Cu3Mg2W (#123) / r2SCAN+D3(BJ) / calculated energy band gap 0.00 eV
L12 NbRh3 / HSEsol / calculated energy band gap 0.00 eV
CaF4Pb (#141) / PBEsol / calculated energy band gap 4.61 eV
InN2Sc (#141) / MN15 / calculated energy band gap 3.96 eV
CaIrAg (Imma) / HSE06 / calculated energy band gap 0.00 eV
As4Cd2SiSn (#82) / LDA (remark: doubtful: the gap is so narrow that the bands may be crossed or inverted) / calculated energy band gap 0.12 eV
Ba2Bi3 (#71), -1% isotropic strain within the (001) plane / r2SCAN / calculated energy band gap 0.00 eV; vs experimental value: unstrained Ba2Bi3 (Immm): band gap 0 eV (a metal, no gap)
NbS2Ta (#162) / HSE06 / calculated energy band gap 0.00 eV
Hf3PtS3Se5 (P3m1) / r2SCAN+rVV10 / calculated energy band gap 0.40 eV
Li3Zn (#187) / HSE12s / calculated energy band gap 0.00 eV
Hf2O8SiSn (#65), keeping the SnGe2SiO8 lattice / TM / calculated energy band gap 2.56 eV
RuZnZr2 (#123) / optB86b-vdW / calculated energy band gap 0.00 eV